Simulation summary

Formula & Symmetry & Case & Theory & Remark & Result & experimental value \\
\hline
aluminum antimonate (AlSbO$_{4}$) & P2$_{1}$, #4 & - & DFT-r2SCAN & without LO-TO splitting & top zone-centre optical mode 1042 cm^-1 & - \\
ZnHgCdBeS$_{4}$ & Pm, #6 & - & DFT-HSE06 & - & average volume per atom 21.0 Å³/atom & - \\
Ga$_{3}$PtTa$_{2}$ & R$\bar{3}$m, #166 & - & HISS & - & average volume per atom 15.3 Å³/atom & - \\
Mg2SnGe2O8 & C2/m & - & r2SCAN+D3(BJ)-ATM & doubtful: it includes the strain energy of another functional's geometry & E$_{mix}$ (ref. Mg$_{2}$Ge$_{3}$O$_{8}$ and Mg$_{2}$Sn$_{3}$O$_{8}$, both C2/m) 21.61 meV atom⁻¹ & - \\
TiSn & I4/mmm & - & SG4 & - & average volume per atom 21.0 Å³/atom & - \\
NiPdO2 & I4122 & - & r2SCAN+rVV10 & - & N(E) within ~0.4 eV of E$_{F}$ 0.366 states/eV per atom & - \\
Ga$_{2}$S$_{2}$Te & I4$_{1}$md, #109 & [100] axis strained uniaxially by +3% & HSE03 & - & theoretical E$_{g}$^dir 2.772 eV & - \\
InSc$_{2}$S & R3m, #160 & - & DFT (LDA) & - & N(E) within ~0.2 eV of E$_{F}$ 0.548 states/eV per atom & - \\
Ge4RuP4 & P1 & -1.5% biaxial strain in the (001) plane & DFT-r2SCAN & without LO-TO splitting & top zone-centre optical mode 429 cm^-1 & - \\
ZnCd$_{3}$STe$_{3}$ & R3m, #160 & - & Stillinger-Weber (force field) & - & min. optical phonon freq. at Γ (imag. as negative) 37.88 cm^-1 & - \\
SbSeCl & C2/m & +2% biaxial strain in the (100) plane & rVV10 & - & min. optical phonon freq. at Γ (imag. as negative) 34.03 cm^-1 & - \\
Cu$_{2}$AgPS$_{4}$ & Pmn2$_{1}$, #31 & [010] axis strained uniaxially by +0.8% & DFT-r2SCAN & - & lattice parameter along the a axis 7.606 Å; unit-cell edge length b 6.317 Å; c 6.168 Å; crystallographic density D$_{x}$ 4.417 g/cm^3; mean nearest-neighbour (NN) spacing 2.184 Å; shortest Cu–X distance (X in the first shell) 2.282 Å & Cu2AgPS4 (Pmn21): a = 7.632, b = 6.292, c = 6.176 Å (single crystal, 293 K, single-crystal X-ray diffraction, on the paper's own axes) \\
Li2O & Fm-3m & +2.4% uniaxial strain along [110] & DFT-PBEsol & - & min. optical phonon freq. at Γ (imag. as negative) 406.3 cm^-1; orientation-averaged phonon thermal conductivity at room temperature 16.97 W/m-K; average κ$_{L}$ at room temperature (isotopically pure) 17.39 W/m-K & - \\
Be3CdSe2Te2 & C2 & - & TM & - & directionally averaged hole effective mass (harmonic mean) 0.353 m₀; E$_{mix}$ (ref. Be$_{2}$SeTe and Cd$_{2}$SeTe, both I$\bar{4}$2d) 41.73 meV atom⁻¹ & - \\
PdMg$_{2}$ & I4/mmm, #139 & - & DFT-r2SCAN & - & min. optical phonon freq. at Γ (imag. as negative) 167.9 cm^-1; basal-plane ρ$_{e}$-ph at room temperature 4.812 micro-ohm cm; phonon-limited resistivity along the c axis at room temperature 5.473 micro-ohm cm; electron-phonon coupling constant λ 0.223; conduction-electron mean free path at room temperature 21.45 nm & - \\
GeAs$_{4}$STe$_{6}$ & P$\bar{3}$m1, #164 & - & rVV10 & - & bulk modulus K 40 GPa & - \\